MgBeZnTe3 (space group P3m1), (11-20) surface, 8.5 Å film
functional: HSE
theoretical band-gap energy: 3.03 eV

GaLa₂Rh₂ (110) surface (space group Cmce), 5.1 Å slab
functional: HSE
electron work function: 3.12 eV

Pd9Te16N2 (space group C2/m), close pair
functional: r²SCAN
DOS within ~0.4 eV of EF: 0.473 states/eV per atom
E(pair) − E(isolated defects): -0.547 eV

BeZn2Te2Se (space group Cm)
functional: PBE0+SOC
theoretical band-gap energy: 2.62 eV

PtSrZn, (10-10)-oriented film, thickness t ≈ 12 Å (ordered-cell indices), La substitution at the outermost Sr sites
functional: GGA-PBEsol
mean nearest-neighbour distance: 2.742 angstrom
vertical height h between the lowest and highest atoms: 11.30 angstrom
nearest-neighbor distance between a substituted site and the rest of the film: 2.803 angstrom

Ba₃MnO₆Sb₂ (10-10) surface (space group P-3m1), 5.0 Å slab
functional: HSE
electron work function: 3.59 eV

Ag₂STe (space group Cmc2₁)
functional: r²SCAN
DOS within ~0.4 eV of EF: 0.110 states/eV per atom

AlMgY (10-10) surface (space group P6₃/mmc), 8.7 Å slab
functional: HSEsol
DOS within ~0.2 eV of EF: 0.844 states/eV per atom

In4GaAlP6 (space group P3m1), neutral In vacancy (site 1 of 4), 48-atom cell
functional: MS-B86bl
theoretical widest gap in the density of states around EF: 0.706 eV
theoretical electronic gap between occupied and empty levels: 0.000 eV

Au₂Si₂Th (100) surface (space group I4/mmm), 6.5 Å slab
functional: HSE
remark: doubtful: it includes the strain energy of another functional's geometry
γ_surf: 1.27 J/m²

NiSiTa (10-11) surface (space group R-3m), 9.9 Å slab
functional: HSE
theoretical band-gap energy: 0.00 eV

Na₂PdS₂ (space group Cmc2₁), lead-for-sodium substitution (7-fold site), 1/12 substitution
functional: HSE
remark: doubtful: it includes the strain energy of another functional's geometry
energy of substitution: 2.38 eV

CaNiSb2 (space group P4/nmm), (100) surface, 4.3 Å film
functional: PBEsol+DMFT
maximum PM-phase persistent d-shell moment: 0.094 μB
instantaneous d-shell moment (maximum over sites): 0.965 μB
quasiparticle mass renormalization: 1.215

Ag₄Al₃Ca₂Mg (space group P-4m2), titanium-for-calcium substitution, with 12.5% titanium
functional: GGA-PBEsol
DOS within ~0.4 eV of EF: 0.478 states/eV per atom

B₂LuO₆Sc (space group R-3), neutral vacancy on the scandium sublattice, 40-site supercell
functional: r2SCAN0
theoretical widest gap in the density of states around EF: 5.236 eV
theoretical electronic gap between occupied and empty levels: 0.000 eV
net μ_spin per cell: 3 μB
highest spin magnetic moment among all atomic sites: 0.373 μB

Hf₂ScZn₉ (space group C2/m)
functional: optB88-vdW
DOS within ~0.4 eV of EF: 0.643 states/eV per atom

HfLa₂MgO₆ (space group R-3)
functional: GGA-PBEsol
lowest ω_opt(Γ) (< 0 if imaginary): -59.50 cm⁻¹

Bi₂S₂Se (100) surface (space group Immm), 12.2 Å slab
functional: rMS-RPBEl
remark: doubtful: it includes the strain energy of another functional's geometry
γ_surf: 0.13 J/m²

CaCuPd₃Zn₂ (space group Fmm2)
functional: PET-OMAD-S (machine-learned potential)
K0: 115 GPa

AmP (americium monophosphide) (space group Fm-3m)
functional: r²SCAN
atomic volume: 24.1 Å³/atom
lab value: volume 23.29 Å³/atom (diffraction)

IrV₅ (100) surface (space group Cmmm), 8.5 Å slab
functional: LDA
DOS within ~0.2 eV of EF: 0.992 states/eV per atom

NiIn2 (space group Fddd), (100) surface, 7.9 Å film
functional: AM05
remark: doubtful: it includes the strain energy of another functional's geometry
γ_surf: 1.00 J/m²

Cd4Te2SSe (space group Cm)
functional: PET-OMat-S (machine-learned potential)
formation energy: -0.52 eV/atom

FeNb₄P (space group P4/mcc), molybdenum-for-niobium substitution, 1/16 substitution
functional: GGA-PBEsol
energy of substitution: 0.31 eV